First-principles data

Li3OCl in Pm-3m, +1.5% biaxial strain in the (111) plane; r2SCAN; cell volume per atom 11.9 Å³/atom
Ge3Hf3N8 in P-6; LDA; electron effective mass 0.33 m0
Hf5ZrCN5 in #8; PBEsol; DOS within ~0.4 eV of E_F 0.279 states/eV per atom
In3Ga2P3As2 in Imm2, -0.75% biaxial strain in the (010) plane; HSE06; computed minimum direct band gap 1.440 eV
Ge9Si in R3m; GFN1-xTB (tight binding) (remark: without LO-TO splitting); top zone-centre optical mode 312 cm⁻¹
scandium mononitride in #194; WC; E − E_rocksalt 350.4 meV/atom
Ge3Si in #115; r2SCAN; cell volume per atom 22.0 Å³/atom
ScGaN2 in #166; MACE-MPA-0 (machine-learned potential); E − E(Fd-3m ordering) -6.141 meV/atom
antimony sulfide in #12, uniaxial strain ε = -1.5% along [100]; PBE+D3(BJ) (remark: doubtful); m_h* (harmonic average over directions) 0.376 m0
tantalum(V) nitride in #44, -3% isotropic strain within the (001) plane; HSE06@PBE; computed minimum direct band gap 2.594 eV
In3GaTe2Se2 in P3m1, +3% biaxial strain in the (0001) plane; PET-OMAD-S+D3(BJ) (machine-learned potential); total energy per atom referenced to zero strain 11.63 meV/atom; ⟨σ_∥⟩ (tension positive) 2.038 GPa
BaSrNb2O6 in #123, -2.25% isotropic strain within the (001) plane; BLYP (remark: doubtful: it includes the strain energy of another functional's geometry); total energy per atom referenced to zero strain 49.50 meV/atom
Nb4IrCu3 in #123, using the Zr4IrCu3 cell parameters; PBEsol; DOS within ~0.2 eV of E_F 1.138 states/eV per atom
Sn2S3Se, freestanding sheet; PBEsol; computed electronic band gap 1.04 eV
Ti3Al3C5 in #194; PET-OMAD-S (machine-learned potential); E_form -0.51 eV atom⁻¹
ScAlN2O8 in #5; revPBE; computed minimum direct band gap 3.841 eV
InGa4AlN6 in Cm, -1% biaxial strain in the (010) plane; HSE06@PBE; computed electronic band gap 2.93 eV
fcc tantalum metal; SCAN; cell volume per atom 18.1 Å³/atom; vs experimental value: Ta (P-421m): volume = 18.41 Å³/atom (diffraction)
Zn2GaIn3O8 in R-3m; PBEsol; static dielectric constant ε_0 11.8
rutile germania in #136, at p = 8 GPa; PBEsol+D3(BJ); electron effective mass 0.24 m0
TaNb3VN5 in R3m; r2SCAN; DOS within ~0.2 eV of E_F 0.538 states/eV per atom
B1 lutetium monosulfide; PET-MAD-S 1.6 (machine-learned potential); cell volume per atom 19.4 Å³/atom; vs experimental value: volume = 18.85 Å³/atom (diffraction)
TiRuIrAl in #99; PBEsol; a-axis length 3.037 Å; unit-cell parameter c 5.983 Å; D_calc 11.08 g cm⁻³; average nearest-neighbor distance 2.599 Å; shortest center-to-vertex distance in the Ti coordination polyhedron 2.585 Å; first-shell Ti bond distance (max.) 3.075 Å
CuGaPCl in #24, -1% isotropic strain within the (001) plane; PBE; electron effective mass 0.18 m0